Simulation summary

DFT-r2SCAN run on BiGeSbO6 [P312, No. 149] finished: crystallographic density D_x = 7.23 g/cm3, energy relative to the most stable decomposition products = 4 meV atom⁻¹, cohesion energy = 4.47 eV per atom
DFT-r2SCAN run on antifluorite K2O finished: crystallographic density D_x = 2.43 g/cm3, energy relative to the most stable decomposition products = -165 meV atom⁻¹, cohesion energy = 2.68 eV per atom [experimental value: density = 2.3 g/cm³ (cubic), cohesive energy = 2.72 eV per atom (heats of formation)]
r²SCAN+rVV10, for the best-conducting or the mean polarisation run on PbZrCl2 [P-6m2, No. 187] finished: lowest plasmon energy (best-conducting or mean polarization) = 1.54 eV
DFT-r2SCAN run on K4Cu2Te5 [Imm2], element: Te finished: average screening contribution to the Te 3d5/2 shift = 0.58 eV
r²SCAN with spin-orbit coupling run on SbSeI [P3m1, No. 156] finished: energy gap from the r2SCAN meta-GGA with spin-orbit interaction = 1.00 eV [experimental value: SbSeI (SbSI type, Pnma): band gap = 1.61 eV]
DFT-r2SCAN run on NaTaO3 [R-3, No. 148] finished: volume per atom = 12.8 Å3/atom [experimental value: NaTaO3 (Pnma): volume = 12.54 Å³/atom (diffraction)]
Boltzmann equation in PET-MAD, on a structure that the potential relaxed and DFT didn't run on CaPdHf2O6 [Cmmm, No. 65], temperature: 300 finished: coherence (tunnelling) conductivity normalised to total κ_L at 300 K (BTE, MLIP force constants) = 5 %, 4ph share of the total scattering rate of heat-carrying phonons at 300 K (phonon BTE with an ML potential) = 11 %, MFP below which phonons contribute 50% of κ_lat at 300 K (ML potential, BTE) = 37.3 nm
HSE06 with spin-orbit coupling run on BiMgI2 [R-3m] finished: HSE06 band gap including spin–orbit coupling = 0.59 eV, topological gap (HSE06) = 0.59 eV